DFT results

[r2SCAN+D3(BJ)] CuN2 in R-3m, on the lattice of CuO2: mean distance to the nearest neighbour = 1.900 Å, mean distance from the N site to its 3 nearest neighbours = 1.900 Å
[r2SCAN meta-GGA] Pt4NiCd in P4/mmm (remark: doubtful: the run may have ended in a false, metastable or unconverged electronic or spin state): magnetic moment = 0.0 μB/atom
[PET-MAD-S 1.6 (machine-learned potential)] Cu4SnPbS4Se2 in Cm: shear modulus (Hill average) = 18.99 GPa, Young's modulus (Hill average) = 51.83 GPa, Poisson's ratio (Hill average) = 0.365, longitudinal speed of sound in a polycrystal = 4.006 km/s, transverse speed of sound in a polycrystal = 1.848 km/s, elastic Debye temperature = 222.7 K
[EAM (force field)] Ta6W in C2/m, +3% biaxial strain in the (010) plane: volume = 18 Å³/atom
[r2SCAN meta-GGA] Hg4Cd3Se2Te5 in R3m: formation energy = -0.4 eV/atom
[PET-OMat-S (machine-learned potential)] CePt4In in F-43m, +2% biaxial strain in the (001) plane: volume = 19 Å³/atom
[PET-OMat-S (machine-learned potential)] Co2Cu4Al in C2/m, -3% biaxial strain in the (001) plane: volume = 11 Å³/atom
[CHGNet 0.3.0 (machine-learned potential)] Lu2Mn2O7 in Fd-3m, at p = 4 GPa: volume = 11 Å³/atom
[MS2] Mg3ZnSeTe3 in P3m1: formation energy = -0.9 eV/atom
[r2SCAN meta-GGA] CuAg2Se in C2/m: mean distance from the Se site to its 2 nearest neighbours = 2.449 Å
[B3PW91] C12H12N2Te2 in P-1: calculated smallest direct gap = 2.683 eV
[AM05] BaNi4InO7 in F-43m, UUDD spin arrangement: largest spin moment on one atom = 1.214 μB, energy relative to the parallel start = 46.52 meV per Ni atom
[vdW-DF3-opt1] Sn2ZnO3 in P2_1/m: volume = 17 Å³/atom
[SOGGA] BaLiPt in P4/nmm (remark: without LO-TO splitting): highest zone-center phonon = 368 cm-1
[N12] VCuSn2 in P4/mmm (remark: not the ground state; doubtful): elastic constant C13 = 94.29 GPa, elastic constant C33 = 160.2 GPa, elastic constant C44 = 21.66 GPa, Poisson's ratio (Hill average) = 0.406, longitudinal speed of sound in a polycrystal = 4.011 km/s, transverse speed of sound in a polycrystal = 1.598 km/s
[DFT (PBEsol)] Ga5P2As2Sb in C2: electron effective mass = 0.05 m_e
[HSE06 hybrid DFT] scheelite-type lead tungstate: calculated band gap = 4.3 eV [experimental value: optical gap 4.3 eV (exciton peak from polarized reflectivity)]
[DFT (PBEsol)] Cd5S4Se in I4/m, +2% uniaxial strain along [001]: energy relative to the unstrained cell = 2.447 meV/atom, uniaxial stress, positive in tension = 2.048 GPa
[DFT (PBEsol)] PtPd3Ni2Si3 in Amm2: density of states within about 0.2 eV of the Fermi level = 0.238 states/eV per atom
[PET-OMat-S (machine-learned potential)] CoAg6 in R-3m (remark: without LO-TO splitting): highest zone-center phonon = 159 cm-1
[CAM-B3LYP] boron monosulfide in Fmm2, lattice fixed to that of BSe: calculated smallest direct gap = 6.828 eV
[DFT (PBEsol)] KInF3 in R-3: bulk modulus = 34 GPa
[DFT (PBEsol)] NaAlSi in P4/nmm: lattice constant a = 4.104 Å, lattice constant c = 7.294 Å, density = 2.110 g/cm³, mean distance to the nearest neighbour = 2.744 Å, shortest distance from Na to its first shell of neighbours = 3.110 Å, longest distance from Na to its first shell of neighbours = 3.521 Å [experimental value: a = 4.135, c = 7.379 Å (diffraction)]
[r2SCAN meta-GGA] Sn5SSe3Te in I4mm, at p = 1 GPa: change in volume = -2.400 %
[DFT (PBEsol)] HfZn3Ga3 in R-3m, -1.5% biaxial strain in the (0001) plane, other dimensions held: density of states within about 0.2 eV of the Fermi level = 0.262 states/eV per atom, energy relative to the unstrained cell = 6.337 meV/atom, mean in-plane stress, positive in tension = -4.075 GPa
[PET-MAD-S 1.6 (machine-learned potential)] Y6ScInN8 in P2/m, under biaxial strain of -0.5% in the (100) plane: volume = 14 Å³/atom
[DFT (PBEsol)] SeO2 in Pmc21, at 1 GPa: calculated smallest direct gap = 4.067 eV
[r2SCAN meta-GGA] Y2Ag4In3 in P-3m1: density of states within about 0.2 eV of the Fermi level = 0.306 states/eV per atom
[DFT (PBEsol)] VPSiO in Pmc21 (remark: not the ground state): formation energy = -0.8 eV/atom
[MACE-MPA-0+D3(BJ) (machine-learned potential)] InGa3Tl4Se8 in P3m1, under biaxial strain of +1% in the (0001) plane: volume = 29 Å³/atom
[HSE06 hybrid DFT] Ca5Mg4Al in P4/mmm: formation energy = -0.1 eV/atom
[rev-vdW-DF2] tantalum disulfide in R-3m, at p = 0.5 GPa: volume = 19 Å³/atom [experimental value: TaS2 (Fmm2) at ambient pressure: volume 35.06 Å³/atom (diffraction)]